Task: estimate the DFT-HSE06 result for WMn₂P₁₂ (space group C2/c).
Answer: calculated direct gap Eg^dir 0.98 eV and calculated Eg^SOC 0.52 eV

Q: What does DFT-HSE06 give for HfSnO3 (space group R3m)?
A: The calculated direct gap Eg^dir is 3.74 eV.

Q: What does DFT-HSE06 give for NH₄CdCl₃ (space group Pnma)?
A: The calculated direct gap Eg^dir is 5.25 eV.

Task: estimate the DFT-HSE06 result for hafnium nitride iodide (HfNI) (space group Pmmn).
Answer: calculated direct gap Eg^dir 2.60 eV

Q: What does DFT-HSE06 give for Sc₃In₃SnSe₇ (space group R3)?
A: The calculated direct gap Eg^dir is 1.70 eV and the calculated Eg^SOC is 1.36 eV.

Q: What does DFT-HSE06 give for strontium niobium oxynitride (SrNbO₂N) (space group I4cm)?
A: The calculated direct gap Eg^dir is 2.77 eV.
Experimentally, SrNbO2N (perovskite, I4/mcm) has a band gap of 1.8 eV (powder, UV-vis diffuse reflectance spectroscopy).

Q: What does DFT-HSE06 give for BaIr₂P₂ (space group P3₁21)?
A: The calculated direct gap Eg^dir is 0.50 eV.

Q: What does HSE06+D3 give for BeMoSe₂S (space group P3m1)?
A: The calculated direct gap Eg^dir is 1.86 eV, the ρ is 5.66 g/cm3 and the energy relative to the most stable decomposition products is 125 meV per atom.

Task: estimate the r2SCAN+rVV10 result for cadmium(II) iodide (CdI₂) (space group Pnma).
Answer: calculated direct gap Eg^dir 2.47 eV
Experimentally, CdI2 (P63mc) has a smallest direct gap of 3.8 eV (at an unstated temperature, by optical reflectivity, on a single crystal).

Q: What does DFT-HSE06 give for vacancy-ordered double perovskite Cs2GeCl6 (space group Fm-3m)?
A: The calculated direct gap Eg^dir is 3.74 eV, the ρ is 3.17 g/cm3 and the energy relative to the most stable decomposition products is -17 meV per atom.
Experimentally, Cs2GeCl6 (Fm-3m) has a density of 3.45 g/cm³ ((NH4)2PtCl6 type, single crystal).

Q: What does DFT-HSE06 give for rubidium tin tribromide (RbSnBr₃) (space group R3̄)?
A: The calculated direct gap Eg^dir is 3.92 eV.

Q: What does DFT-HSE06 give for sodium magnesium trifluoride (NaMgF₃) (space group Cmcm)?
A: The calculated direct gap Eg^dir is 9.25 eV.